Simulation summary

When unstrained MgCdC2O6 (R-3) is measured, the volume is 10.30 Å³/atom (diffraction). We ran PET-MAD-S 1.6 (machine-learned potential) on dolomite-type MgCdC2O6 (R-3, #148) (-1.5% biaxial strain in the (0001) plane) and found that its cell volume per atom is 10 Å³ per atom. In the lab, Li2SrGeS4 (I-42m) shows a volume of 20.73 Å³/atom (293 K, diffraction). We ran PBE+D3 on Li2SrGeS4 (I-42m, #121) and found that its cell volume per atom is 21 Å³ per atom. When B2 PtAl (Pm-3m) (-0.75% biaxial strain in the (001) plane) is calculated with MEAM (force field), the cell volume per atom is 14 Å³ per atom. When NbSe2F (Amm2, #38) is calculated with DFT (LDA), the cell volume per atom is 25 Å³ per atom. We ran PET-OMat-S (machine-learned potential) on ordered AlAs0.2Sb0.8 (R3m, #160) (-1% biaxial strain in the (0001) plane) and found that its cell volume per atom is 28 Å³ per atom. We ran DFT-r2SCAN on C15 CaPd2 and found that its cell volume per atom is 19 Å³ per atom. Measurements on unstrained MnZn (Pm-3m) find a volume of 14.47 Å³/atom (diffraction). We ran DFT-PBEsol on MnZn (Pm-3m, #221) (+2% biaxial strain in the (110) plane) and found that its cell volume per atom is 13 Å³ per atom. When NbSeF2 (P4/mmm) is calculated with DFT-PBE, the cell volume per atom is 21 Å³ per atom. When Sr3NbZr2O9 (P4/mmm, #123) is calculated with DFT-PBEsol, the cell volume per atom is 14 Å³ per atom. We ran DFT-PBEsol on TaWC2 (C2/m, #12) (-2.25% biaxial strain in the (001) plane) and found that its cell volume per atom is 10 Å³ per atom. When Co2PdPtNi2 (P3m1) (-0.8% uniaxial strain along [0001]) is calculated with DFT-PBEsol, the cell volume per atom is 12 Å³ per atom. We ran r2SCAN+D3(BJ) on CuAu-ordered GaAs0.5P0.5 (P-4m2, #115) (-4.5% biaxial strain in the (001) plane) and found that its cell volume per atom is 20 Å³ per atom. In experiments on unstrained Cu2O (Pn-3m), the volume is 12.97 Å³/atom (diffraction). When cuprous oxide (Pn-3m, #224) (+1.2% biaxial strain in the (001) plane) is calculated with PET-OMAD-S (machine-learned potential), the cell volume per atom is 13 Å³ per atom. We ran DFT (LDA) on ordered Ge0.25Sn0.75 (C2/m, #12) (at 2 GPa) and found that its cell volume per atom is 29 Å³ per atom. When Pb6SSe3Te2 (P3m1, #156) is calculated with RPBE, the cell volume per atom is 33 Å³ per atom. When Pb2CuHgO4 (P4/mmm, #123) is calculated with DFT-r2SCAN, the cell volume per atom is 16 Å³ per atom. We ran PET-OMAD-S (machine-learned potential) on Sc6CdB2Sb (P4/mmm, #123) (+2.4% uniaxial strain along [001]) and found that its cell volume per atom is 20 Å³ per atom. In the lab, ZrC (Fm-3m) shows a volume of 12.98 Å³/atom (298 K, diffraction). We ran DFT-PBE on rock-salt zirconium carbide and found that its cell volume per atom is 13 Å³ per atom. When CoPdSi2 (P21, #4) (-1.5% uniaxial strain along [010]) is calculated with PET-OMat-S (machine-learned potential), the cell volume per atom is 13 Å³ per atom. Measurements on SrSnO3 (Pnma) at ambient pressure find a volume of 13.07 Å³/atom (diffraction). When cubic perovskite strontium stannate (at 16 GPa) is calculated with DFT-r2SCAN, the cell volume per atom is 12 Å³ per atom. We ran DFT-PBEsol on ordered TiSi0.75Ge0.25 (Pmmm, #47) and found that its cell volume per atom is 14 Å³ per atom. We ran PBE+U on CsMnOF3 (Pbam, #55) and found that its cell volume per atom is 18 Å³ per atom. We ran DFT-PBEsol on Ni3Cu3Sn2 (Amm2) (+2.4% biaxial strain in the (001) plane) and found that its cell volume per atom is 13 Å³ per atom. When Y2ScInN4 (Cm) (+1% biaxial strain in the (001) plane) is calculated with DFT-PBEsol, the cell volume per atom is 13 Å³ per atom. We ran PET-MAD-S 1.6 (machine-learned potential) on ZrTaNb2N4 (Pmm2) and found that its cell volume per atom is 11 Å³ per atom. We ran DFT-PBEsol on ordered Zr0.5Ti4.5Ge3 (Amm2, #38) (at 3 GPa) and found that its cell volume per atom is 16 Å³ per atom. When Mg2SnGeO6 (R3, #146) is calculated with rigid-ion Morse (force field), the cell volume per atom is 11 Å³ per atom. When TiAu (Pm-3m) is measured, the volume is 17.23 Å³/atom (diffraction). When B2 TiAu (Pm-3m, #221) is calculated with DFT-PBE, the cell volume per atom is 18 Å³ per atom. We ran PET-OMAD-S (machine-learned potential) on LaY (P-6m2) (+3.6% biaxial strain in the (0001) plane) and found that its cell volume per atom is 34 Å³ per atom. We ran rigid-ion Morse (force field) on Sr2TiSnO6 (P4/mmm, #123) (+0.5% uniaxial strain along [100]) and found that its cell volume per atom is 13 Å³ per atom. When Sb4As3I3 (C2/m) (+2% biaxial strain in the (001) plane) is calculated with DFT (LDA), the cell volume per atom is 30 Å³ per atom. Measurements on WP2 (C2/m) find a volume of 14.60 Å³/atom (diffraction). We ran PET-MAD-S 1.6 (machine-learned potential) on alpha-tungsten diphosphide and found that its cell volume per atom is 15 Å³ per atom.